Computed values

Bi₂AgLi₅ [I4̄2d] was studied in DFT-PBE, where its volume equals 19.4 Å³/atom.
Within HSEsol, NaCs₂I₃ [Pnma] is found to have a formation energy of -1.57 eV/atom.
Ta₂ThO₇ [C2/m] was studied in DFT-r2SCAN, where its formation energy equals -3.44 eV/atom.
KH₃PO₄Cl [P2₁] was studied in r2SCAN+rVV10, where its volume equals 13.9 Å³/atom.
Experiment gives Al2MgS4 (Pnma) a volume of 19.10 Å³/atom (diffraction). Within DFT-r2SCAN, Al₂MgS₄ [P3m1] (without spin polarization) is found to have a volume of 20.3 Å³/atom.
Within DFT-r2SCAN, PdNaRb₂F₆ [I4/mmm] (remark: the magnetic order is undecided) is found to have a net magnetic moment of 0.00 μB/atom.
Within r2SCAN+rVV10, CdRa₂As₂ [Cmc2₁] is found to have a volume of 34.6 Å³/atom.
Within DFT-HSE06, CaSnSe2 [R-3m] is found to have a formation energy of -1.26 eV/atom.
Cs₂I [I4₁/amd] was studied in DFT-PBE, where its net magnetic moment equals 0.00 μB/atom.
Ag₅Cl₇ [P1̄] (without spin polarization) was studied in DFT-HSE06, where its volume equals 24.8 Å³/atom.
CrCs₂I₄Br [P4/mmm] was studied in r2SCAN+U (remark: the magnetic order is undecided), where its net magnetic moment equals 0.00 μB/atom.
Within DFT-HSE06, Zn₂CuCa₂Sb₃ [P6₃/mmc] (without spin polarization) is found to have a calculated band gap of 0.23 eV.
Within r2SCAN+rVV10, CaSiO₄H₂ [I4cm] is found to have a net magnetic moment of 0.00 μB/atom.
Within r2SCAN+rVV10, U₂MnO₂Te₂ [P4̄m2] is found to have a net magnetic moment of 0.00 μB/atom.
Within r2SCAN+rVV10, NaBiTi2O6 [Cmc21] is found to have a volume of 12.1 Å³/atom.
InNaS₂ [R3̄m] was studied in a fit to the RPA's screening (on r2SCAN's bands), where its inverse range of the screening equals 1.24 Å⁻¹.
Within DFT-r2SCAN, CuNb2S4 [R3m] is found to have a volume of 18.1 Å³/atom.
Within DFT-HSE06, Ag₃Rb₃As₂ [R3̄m] is found to have a calculated least direct gap of 2.00 eV.
Tl₃RbBr₂Cl₂ [R3̄m] (gap: HSE06, wavelength: 589, thickness: 500) was studied in r2SCAN+rVV10 with independent particles and HSE06's gap, where its electronic permittivity by independent particles equals 4.62.
Li2SnSeS2 [Cmc21] was studied in DFT-r2SCAN, where its formation energy equals -1.02 eV/atom.
Zr₂MgN₂Se₂ [R3̄m] was studied in DFT-HSE06, where its calculated band gap equals 1.79 eV.
BePtMn [P6₃/mmc] was studied in DFT-r2SCAN, where its largest atomic moment equals 3.82 μB, its magnetisation equals 0.00 T, its size of the spin polarisation at Fermi level equals 0.0 % and its lead of parallel spins over the best other order equals -47 meV per magnetic atom.
YLiSeS [P2₁2₁2₁] was studied in DFT-r2SCAN, where its net magnetic moment equals 0.00 μB/atom.
Within r2SCAN+U, Li4Co5O9 [C2/m] is found to have a largest atomic moment of 2.35 μB and a size of the spin polarisation at Fermi level of 100 %.